Calculated properties

* WC-type ZrTe: the RPA on formation and cohesion (on r2SCAN's orbitals) (remark: from hcp Zr) formation energy in the random phase approximation -1.06 eV per atom
* Ga8BiAs7 (space group F-43m): HSE06 with spin-orbit coupling calculated VBM–CBM gap 0.33 eV
* Ruddlesden–Popper Sr3V2O7 (space group I4/mmm): PBEsol+DMFT at 600 K magnetic-ion share of the DMFT DOS at the gap edge where that share is smaller (0 if gapless or if a wide band sets the gap) 0.00 %
* Se1 Zn1: r2SCAN+rVV10 D_calc 5.34 g/cm³, decomposition energy (negative if stable) -494 meV atom⁻¹, crystal binding energy relative to isolated atoms 3.02 eV per atom; vs observed: density 5.27 g/cm³ (300 K), cohesive energy 2.58 eV per atom (heats of formation)
* CsBaBr3 (space group R3c): r2SCAN+rVV10 shear elastic modulus 3 GPa, elastic modulus 9 GPa
* (21-31) Au5 Ba1 surface (space group P6/mmm): DFT-r2SCAN surface energy 0.76 J m⁻²
* P2 S6 Th1 (space group P42/m): DFT-HSE06 calculated VBM–CBM gap 3.50 eV
* Cr4 Cu1 Se8 Zn1 (space group F-43m): DFT-r2SCAN largest atomic magnetic moment 2.90 Bohr magnetons, saturation magnetisation μ_0M_s 0.45 T, magnitude of the spin polarization at the Fermi level 69 %, FM stabilisation energy against the most favourable competing order 21 meV per magnetic atom; vs observed: Cu0.5Zn0.5Cr2Se4 (alloy, Fd-3m): ordered moment 2.49 μB (for Cr, low-temperature neutron diffraction)
* (01-15) Bi2 Po3 surface (space group R-3m): r2SCAN+rVV10 surface energy 0.38 J m⁻²
* SrMnSnS4 (space group Fdd2): PBEsol+DMFT at 600 K, paramagnetic largest instantaneous local magnetic moment along one axis from DMFT 4.79 Bohr magnetons, largest long-lived local moment of the paramagnet along a single axis from dynamical mean-field theory 4.76 Bohr magnetons, paramagnetic DFT+DMFT gap 2.42 eV
* (01-12) Ag2 F6 Mn1 surface (space group P-3): r2SCAN+U surface energy 0.33 J m⁻²
* (NH4)4(CO3)(HCO3)2·H2O (space group Fmm2): DFT-HSE06 calculated minimum direct band gap 6.71 eV
* C1 Ge1 Mn2 Y1 (space group Cmcm): DFT-r2SCAN largest atomic magnetic moment 2.50 Bohr magnetons, saturation magnetisation μ_0M_s 0.00 T, magnitude of the spin polarization at the Fermi level 0.00 %, FM stabilisation energy against the most favourable competing order -86 meV per magnetic atom
* S1 Sc1 Te1 (space group Cmcm): r2SCAN+rVV10 calculated VBM–CBM gap 0.00 eV
* Cu1 Fe2 Ga1 Te4 (space group I-42m): DFT-HSE06 calculated VBM–CBM gap 1.83 eV
* (100) half-Heusler ZrPdPb surface (space group F-43m): DFT-r2SCAN surface energy 1.50 J m⁻²